Computed values

Crystal, Space group, Case, experiment, Theory, Remark, Result
CuAuCa2, "Amm2, no. 38", -, -, DFT (PBEsol), -, atomic volume 23.7 Å³/atom
Pb4Cu2SeTe5, P3m1, -, -, DFT-LDA, -, calculated energy band gap 0.00 eV
Rh2TaMg, "I4/mmm, no. 139", -, -, PET-OMat-S (machine-learned potential), -, K0 185 GPa
AlIn2P3, P6322, -, -, HSE06 hybrid DFT, doubtful: the cell and its end members may not have kept one structure, formation energy referenced to the P63/mmc phases of AlP and InP 78.75 meV atom⁻¹
TaMoZn4, F-43m, -, -, SevenNet-0 (machine-learned potential), without LO-TO splitting, maximum zone-center phonon frequency (no LO-TO splitting) 329 cm⁻¹
Zn2BaGe2, "I4/mmm, no. 139", -, -, DFT (PBEsol), -, ρph(300 K) in the ab plane 34.76 uOhm cm; c-axis ρe-ph at 300 K 54.09 uOhm cm; dimensionless electron–phonon coupling λel-ph 0.394; mean free path of electrons at 300 K 8.499 nm
NbTiHfGe, "P4mm, no. 99", same cell size and shape as HfTiNbSn, -, HSE06 hybrid DFT, without LO-TO splitting, maximum zone-center phonon frequency (no LO-TO splitting) 233 cm⁻¹
CdGeN2 (cadmium germanium nitride), "I-42d, no. 122", -, -, HSE06 hybrid DFT, -, calculated energy band gap 2.06 eV
Zn2GeSiP4, "I-42m, no. 121", -, -, r2SCAN meta-GGA, -, hole eff. mass (directional harmonic avg.) 0.251 m₀
hcp ruthenium metal, -, under uniaxial strain of -1% in the [1-100] direction, unstrained Ru (P63/mmc): volume 13.55 Å³/atom (diffraction), PET-MAD-S 1.6 (machine-learned potential), -, atomic volume 13.4 Å³/atom
Pt3SSe3Te2, P3m1, -, -, HSE12s+SOC, -, calculated energy band gap 0.00 eV
In6N5As, "P31m, no. 157", -, -, r2SCAN meta-GGA, -, wavenumber of the lowest-lying optical phonon at the Brillouin zone centre (negative if imaginary) 73.52 cm⁻¹
Al3W, "Pm-3m, no. 221", same cell size and shape as TiAl3, -, r²SCAN+SOC, -, calculated energy band gap 0.00 eV
Sr2BiSbO6, R-3, -, -, DFT (PBEsol), -, K0 125 GPa
SiGe3, "R3m, no. 160", "(0001) biaxial strain, ε = -1.5%", -, HSE06 hybrid DFT, -, calculated energy band gap 0.94 eV
B2 cobalt aluminide, "Pm-3m, no. 221", "ε_biax = +3% in the (111) plane, all other strains zero", -, DFT (PBEsol), -, DOS near EF (about ±0.2 eV) 0.561 states/eV per atom; Fermi velocity averaged over the Fermi surface 2.845 10⁵ m/s; strain energy 28.63 meV atom⁻¹; mean in-plane normal stress in the tension-positive convention 12.60 GPa
BaMnSO, P21/m, +2% biaxial strain in the (010) plane, -, PBEsol+U, -, net spin moment 0.00 Bohr magnetons per atom
In4S3SeTe2, "R3m, no. 160", same cell size and shape as Sb4S3SeTe2, -, r²SCAN+D3(BJ), -, DOS near EF (about ±0.2 eV) 0.137 states/eV per atom
AgNi4Zr, "F-43m, no. 216", "ε_biax = +2.4% in the (001) plane, all other strains zero", -, DFT (PBEsol), -, electron-phonon resistivity at 300 K 15.2 uOhm cm
Al2CoY, "Cmcm, no. 63", -, -, DFT (PBEsol), -, ΔHf -0.55 eV/atom
NbPdGeSi, Pmn21, -, -, r2SCAN meta-GGA, -, density 7.572 g/cc; average nearest-neighbor distance 2.587 Å; lattice parameter a 3.462 Å; unit-cell parameter b 5.785 Å; unit-cell parameter c 6.572 Å; average distance from the Nb site to its 10 nearest neighbors 2.787 Å
SnSi3, "R-3m, no. 166", "(0001) biaxial strain, ε = +1.5%", -, r2SCAN meta-GGA, -, atomic volume 24.1 Å³/atom
BP, R-3m, -, BP (F-43m): volume 11.77 Å³/atom (diffraction), PET-OMat-S (machine-learned potential), -, atomic volume 11.8 Å³/atom
MoVC2, "R3m, no. 160", -, -, mBEEF, -, DOS near EF (about ±0.2 eV) 0.477 states/eV per atom; Fermi velocity averaged over the Fermi surface 3.789 10⁵ m/s
PtWTi2, "Fm-3m, no. 225", -, -, DFT-LDA, -, ΔHf -0.55 eV/atom
Na2PtP2, Cmcm, -, -, r2SCAN meta-GGA, -, ΔHf -0.56 eV/atom
CdSr2O3, "P-3m1, no. 164", -, -, r2SCAN meta-GGA, -, calculated minimum direct band gap 2.911 eV
wurtzite zinc(II) oxide, "P63mc, no. 186", "ε_biax = +2.4% in the (10-10) plane, all other strains zero", "ZnO (P63mc): highest zone-centre phonon 552 cm⁻¹ (the silent B1 mode, at 10 K, by inelastic neutron scattering, on a single crystal)", DFT-LDA, without LO-TO splitting, maximum zone-center phonon frequency (no LO-TO splitting) 515 cm⁻¹
CsLiTe, P4/nmm, -, -, DFT (PBEsol), doubtful, conduction-band effective mass 0.69 m₀
TlCd2AgSe4, "I-42m, no. 121", -, -, OFR2, -, atomic volume 28.4 Å³/atom
AlGaAgCuO4, "I-4, no. 82", -, -, PBEsol+U, -, DOS near EF (about ±0.4 eV) 0.456 states/eV per atom
Y2In2SeS5, P1, -, -, r2SCAN meta-GGA, -, avg. distance from S to its 4 NNs 2.711 Å